Calculations on Be3Mn4Ge3O12Se (P-43n) with r²SCAN+U yield an average volume per atom of 13.4 Å³/atom. With DFT (r2SCAN), we obtain for HfTi2InN (P4/mmm) an average volume per atom of 15.7 Å³/atom. With DFT (r2SCAN), we obtain for PdCu2Au (I4/mmm) an average volume per atom of 13.8 Å³/atom. With DFT (r2SCAN), we obtain for YZrCo6B4 (Pmmm) an average volume per atom of 10.5 Å³/atom. With DFT (r2SCAN), we obtain for Mg6Ag5Sn (Immm) an average volume per atom of 18.8 Å³/atom. Calculations on Ti4Mo3Zn (Pmmm) with DFT (r2SCAN) yield an average volume per atom of 15.7 Å³/atom. Calculations on AgPdPt2O6 (Cmmm) with DFT (r2SCAN) yield an average volume per atom of 11.7 Å³/atom. Calculations on Li4RaAs2 (R-3m) with DFT (r2SCAN) yield an average volume per atom of 21.5 Å³/atom. Calculations on LaGa2Br5 (C2/c) with r²SCAN+rVV10 yield an average volume per atom of 33.9 Å³/atom. Calculations on C4H16I4N2O2Pb (P2_1/c) with r²SCAN+rVV10 yield an average volume per atom of 13.6 Å³/atom. Experimentally, it has a volume of 14.02 Å³/atom (293 K, diffraction). With DFT (r2SCAN), we obtain for Y4NpP5 (Immm) an average volume per atom of 23.1 Å³/atom. Calculations on Pd3Pt4Au2 (P3m1) with DFT (r2SCAN) yield an average volume per atom of 15.8 Å³/atom. With DFT (r2SCAN), we obtain for Rb2AgYF6 (P2_1/c) an average volume per atom of 18.5 Å³/atom. Calculations on V8Ga2P (C2/m) with DFT (r2SCAN) yield an average volume per atom of 13.2 Å³/atom. Calculations on Y2Fe6Co6P7 (P-6) with DFT (r2SCAN) yield an average volume per atom of 12.0 Å³/atom. With DFT (r2SCAN), we obtain for Ba2Ag5BiS6 (C2/m) an average volume per atom of 23.7 Å³/atom.